Simulation summary

DFT (r2SCAN) run on orthorhombic NaBF4 (sodium tetrafluoroborate) [Pnma] finished: high-frequency dielectric constant ε∞ = 1.78, min. optical phonon freq. = -35 1/cm, highest zone-centre vibrational frequency including the LO shift = 1190 1/cm
hybrid DFT (HSE06) run on rhombohedral B1 H6 K1 Si1 [R3m] finished: calculated minimum direct energy gap = 6.13 eV
PBEsol, for the best-conducting or the mean polarisation run on Y2PdCd [Fm-3m], wavelength: 633, thickness: 10 (remark: above a zero of ε1 at 2.26 eV that is too damped to count) finished: lowest plasmon energy ħω_p (highest-conductivity or averaged polarization) = 9.84 eV
DFT (r2SCAN) run on hexagonal Hf2 S1 Se1 [P-6m2] finished: magnetic moment per atom = 0.0 μB/atom
r²SCAN+rVV10 run on tetragonal B1 Be1 Ir1 [P4/nmm] finished: calculated energy band gap = 0.0 eV
r²SCAN, of the electrons alone run on tetragonal Cu1 I2 Tl1 [I4/mcm] finished: Δn = 0.089, n = 2.619
DFT (r2SCAN) run on hexagonal Li1 P1 Sn1 [P63mc] finished: static dielectric constant ε0 = 20
hybrid DFT (HSE06) run on BaCa2PbH2 [P-3m1] finished: Eg^HSE06 = 0.81 eV
DFT (r2SCAN) run on ThGa2 [I41/amd] finished: atomic volume = 22 Å³ per atom [expt.: volume = 21.95 Å³/atom (diffraction)]
DFT (r2SCAN) run on monoclinic Co3 O6 Y1 [C2/m] finished: magnetic moment per atom = 0.0 μB/atom
DFT (r2SCAN) run on rhombohedral SrGeF6 (strontium hexafluorogermanate) [R-3m] finished: atomic volume = 12 Å³ per atom
r²SCAN+rVV10 run on tetragonal N1 Na1 O2 W1 [I4cm] finished: magnetic moment per atom = 0.0 μB/atom
r²SCAN+rVV10 run on orthorhombic H1 In2 Na4 [Cmmm] finished: hyperbolic window width ΔE = 0.37 eV, chroma C* = 10, CIE 1976 lightness (L*) = 67, red–green coordinate a* = 1, b* = -10, smallest principal plasma frequency ħω_p = 0.90 eV
DFT (r2SCAN) run on tetragonal Cu2 Na1 Nb1 S4 [P-42m] finished: magnetic moment per atom = 0.0 μB/atom
r²SCAN+rVV10 run on orthorhombic ZnGeAs2 (zinc germanium arsenide) [Pna21] finished: theoretical density = 5.37 g/cm³, energy above the convex hull of competing phases = 12 meV/atom, E_coh per atom = 3.17 eV/atom [expt.: ZnGeAs2 (chalcopyrite, I-42d): density = 5.32 g/cm³]
DFT (r2SCAN) run on rhombohedral Pa1 Sb1 [R-3m] finished: calculated energy band gap = 0.0 eV
r²SCAN+rVV10 run on orthorhombic Ca2 O4 Ta1 [Pbca] finished: E_form = -3.1 eV/atom
r²SCAN+rVV10 run on trigonal Cu4 Na1 S4 [P-3m1] finished: largest minus smallest principal plasma frequency = 3.26 eV
DFT (r2SCAN) run on monoclinic O4 Th1 Ti1 [P21/c] finished: atomic volume = 13 Å³ per atom
r²SCAN+rVV10 run on cubic Co1 Cu1 Si1 Ti1 [F-43m] finished: magnetic moment per atom = 0.0 μB/atom
r²SCAN+rVV10 run on orthorhombic As1 Cu1 Pt1 S2 [Cmc21] finished: theoretical density = 7.63 g/cm³, energy above the convex hull of competing phases = -49 meV/atom, E_coh per atom = 4.38 eV/atom, D(EF) = 0.03 per eV per atom [expt.: As1 Cu1 Pt1 S2 (daomanite, Ama2): density = 7.57 g/cm³]
DFT (r2SCAN) run on CsAlSi2O6 [C2221] finished: theoretical density = 3.15 g/cm³, E_coh per atom = 6.09 eV/atom [expt.: CsAlSi2O6 (pollucite, Ia-3d): density = 2.9 g/cm³]
r²SCAN+rVV10 run on monoclinic H1 Si1 [P21/m] finished: magnetic moment per atom = 0.0 μB/atom
r²SCAN+rVV10 run on orthorhombic N1 P1 S1 [I212121] finished: E_form = -0.2 eV/atom